Simulation summary

| formula | space group | system | experiment | theory | remark | average volume per atom [Å3/atom] |
|---|---|---|---|---|---|---|
| titanium niobium silicide (TiNbSi2) | Pmm2 | - | - | PET-OMat-S (machine-learned potential) | - | 15.5 |
| rutile GeO2 | P42/mnm | +0.75% biaxial strain in the (110) plane | unstrained GeO2 (P42/mnm): volume 9.20 Å³/atom (diffraction) | MACE-MPA-0 (machine-learned potential) | - | 9.9 |
| Si5C | I-4m2 | [001] axis strained uniaxially by -1% | - | Tersoff (force field) | doubtful: it relaxed to a cell whose proportions differ from the given one's by over 8% | 16.1 |
| magnesium zinc chloride (MgZnCl4) | C2/m | +1.6% isotropic strain within the (100) plane | - | PBE+D3(BJ) | - | 22.3 |